Ca3ZnAl3Ga2 in No. 189, on the lattice of Ca3ZnAl3Sn2 | PBEsol | density of states within about 0.2 eV of the Fermi level 0.478 states/eV per atom
Ni2CuAl in P4/mmm | PBEsol | phonon-limited resistivity at 300 K 8.7 μΩ cm
MoInZn2 in No. 123 | PET-OMat-S (machine-learned potential) | energy of formation 0.23 eV/atom
ordered Zn0.25Cd0.75At2 in No. 164 | r²SCAN+D3(BJ) | hole mass (harmonic mean over directions) 0.542 m_e | highest zone-centre vibration of the computed cell 127.8 cm⁻¹ | energy of mixing from CdAt2 and ZnAt2 in the P-3m1 structure 5.158 meV/atom
ZrAlGa2 in No. 123 | LDA (remark: doubtful: it includes the strain energy of another functional's geometry) | energy of formation -0.50 eV/atom
RhPTe in No. 198 | PBEsol | elastic constant C44 74.14 GPa | Poisson's ratio (Hill average) 0.251 | longitudinal speed of sound in a polycrystal 5.838 km/s | transverse speed of sound in a polycrystal 3.368 km/s | elastic Debye temperature 424.2 K
Sr4NiPtCu2P4 in No. 44, -2% biaxial strain in the (001) plane | MACE-MPA-0 (machine-learned potential) | energy relative to the unstrained cell 7.349 meV/atom | mean in-plane stress, positive in tension -2.879 GPa
AuSbS2 in No. 2 | OFR2 | hole mass (harmonic mean over directions) 0.447 m_e
ordered Sn0.5Ge2.5N4 in No. 216 | PET-MAD-S 1.6 (machine-learned potential) | energy of formation -0.02 eV/atom
ordered CdS0.2Se0.6Te0.2 in No. 44 | PBEsol | bulk modulus 51 GPa
Al3N2P in No. 156, +4.5% shear strain between [0001] and [11-20] | SevenNet-0 (machine-learned potential) | energy relative to the unstrained cell 3.944 meV/atom | shear stress 2.121 GPa
PtIn2 in Fm-3m, +2.25% uniaxial strain along [110] | PBEsol | lowest optical phonon at the zone centre (negative if imaginary) 131.8 cm⁻¹
ordered Mg0.25Zn0.75Se0.75Te0.25 in No. 156 | AM05 (remark: without LO-TO splitting) | top optical phonon 305 cm-1
Ba3La in No. 221 | PBEsol (remark: doubtful) | density of states within about 0.2 eV of the Fermi level 1.678 states/eV per atom
Ta2NbCN2 in No. 40 | SevenNet-l3i5 (machine-learned potential) | shear modulus (Hill average) 119.0 GPa | Young's modulus (Hill average) 315.0 GPa | Poisson's ratio (Hill average) 0.323 | longitudinal speed of sound in a polycrystal 6.264 km/s | transverse speed of sound in a polycrystal 3.201 km/s | elastic Debye temperature 469.1 K
Al5P2AsBi2 in C2 | optPBE-vdW | hole mass (harmonic mean over directions) 0.201 m_e
V6PtGa in Pm-3 | PBEsol | energy of formation -0.35 eV/atom
BiPO4 in No. 63 | QSGW | computed smallest direct gap 6.894 eV
La2Si in No. 63 | optB88-vdW | energy of formation -0.47 eV/atom
Rb2ZrClI3Br2 in No. 8, +1% uniaxial strain along [001] | PBEsol | volume 37.3 Å³/atom
HfNb3O6 in R-3 | r2SCAN | hole mass (harmonic mean over directions) 2.867 m_e
AsNS2F6 in C2/m, at 1 GPa | r²SCAN+D3(BJ) | lattice constant a 9.279 Å | lattice constant b 6.164 Å | lattice constant c 5.140 Å | density 3.017 g/cm³ | mean distance to the nearest neighbour 1.664 Å | shortest distance from As to its first shell of neighbours 1.735 Å; vs lab value: AsNS2F6 (C2/m): a = 9.554, b = 6.597, c = 5.302 Å (single crystal, 293 K, single-crystal X-ray diffraction, on the paper's own axes); AsNS2F6 (monoclinic, C2/m) at ambient pressure: density 2.66 g/cm³ (single crystal, 293 K, X-ray density, X-ray diffraction)
AgCuSb in No. 129 | vdW-DF2 | density of states within about 0.4 eV of the Fermi level 0.397 states/eV per atom
Ba4PbO5 in No. 79 | PBEsol | computed band gap 2.27 eV